First-principles data

Q: What does vdW-DF3-opt2 give for 3R-GaSe?
A: The calculated maximum gap around the Fermi energy is 0.656 eV and the calculated HOMO-LUMO energy gap ΔE_HL is 0.656 eV.
As measured, GaSe (R3m) has a band gap of 2.01 eV (295 K, photoluminescence peak).

Task: estimate the v2-sregTM result for a (001)-oriented monoclinic Nb₂VC₂ surface [C2/m, #12] (11.0 Å film).
Answer: electronic DOS in a window of about ±0.2 eV centered on the Fermi energy 0.642 states/eV per atom

Task: estimate the HSE06 hybrid DFT result for a (112̄0)-oriented trigonal Y₂SSeH₂ surface [P3̄m1, #164] (5.6 Å film).
Answer: E_vac − E_CBM 2.76 eV

Task: estimate the BEEF-vdW result for a (110)-oriented film of W₃GeSi₅ (about 9 Å thick, with Pt for the outermost Ge).
Answer: electronic DOS in a window of about ±0.2 eV centered on the Fermi energy 0.483 states/eV per atom

Q: What does r2SCAN meta-GGA give for a neutral Zn interstitial in RhZnSn [F-43m] (24-atom cell)?
A: The electronic DOS in a window of about ±0.4 eV centered on the Fermi energy is 0.391 states/eV per atom.

Q: What does r2SCAN+SOC give for a (112̄0)-oriented hexagonal TaNb₃C₂N₂ surface [P6̄m2, #187] (6.0 Å film) (remark: doubtful: it includes the strain energy of another functional's geometry)?
A: The surface formation energy is 3.03 J/m2.

Q: What does r2SCAN meta-GGA give for a neutral Sn vacancy in orthorhombic Ag₂SnGeTe₄ [Fmm2, #42] (32-atom cell, from the pure elements) (remark: doubtful)?
A: The formation energy E_f is 0.90 eV.

Q: What does HSE06 hybrid DFT give for a (110)-oriented tetragonal CoPt₂Cu surface [P4/mmm, #123] (5.7 Å film)?
A: The calculated band gap E_g is 0.00 eV.

Task: estimate the rSCAN result for a neutral Zn antisite on the Pt site in tetragonal Pt₂CuZn [P4/mmm, #123] (32-atom cell, from the pure elements) (remark: doubtful: it includes the strain energy of another functional's geometry).
Answer: formation energy E_f -0.15 eV

Q: What does DFT (PBEsol) give for orthorhombic CdHg₂Se₂Te [Cmc2₁, #36]?
A: The bulk modulus is 47 GPa.

Task: estimate the DFT (PBEsol) result for trigonal SnGeSi₄ [P3m1, #156].
Answer: elastic tensor component C33 161.2 GPa, elastic tensor component C44 43.02 GPa, isotropic Poisson ratio (VRH) 0.249 and empirical-model Hv 6.803 GPa

Task: estimate the r2SCAN meta-GGA result for Al at the Zn position (site 5 of 6) in trigonal Cd₂Zn₆S₅Te₃ [P3m1, #156] (1 in 18).
Answer: calculated HOMO-LUMO energy gap ΔE_HL 0.000 eV

Q: What does DFT (PBEsol) give for a (110)-oriented tetragonal La₅P₄S surface [I4/mmm, #139] (11.9 Å film)?
A: The electronic DOS in a window of about ±0.2 eV centered on the Fermi energy is 0.234 states/eV per atom.

Q: What does rev-vdW-DF2 give for a neutral Se-on-W antisite (site 2 of 3) in TaW3S2Se6 [Pm] (24-atom cell)?
A: The electronic DOS in a window of about ±0.4 eV centered on the Fermi energy is 0.217 states/eV per atom.

Q: What does r2SCAN meta-GGA give for Si at the Sb position (site 3 of 4) in rhombohedral GaAl₄AsSb₄ [R3m, #160] (1 in 28)?
A: The lattice parameter a is 4.284 Å, the c-axis lattice parameter is 52.69 Å, the mean dopant-site bond length (CN = 4) is 2.446 Å and the relative variation of the volume per atom is -0.778 %.

Task: estimate the DFT (PBEsol) result for the (110) surface of Ti2NbPd [P4/mmm] (4.5 Å film).
Answer: electronic DOS in a window of about ±0.2 eV centered on the Fermi energy 1.668 states/eV per atom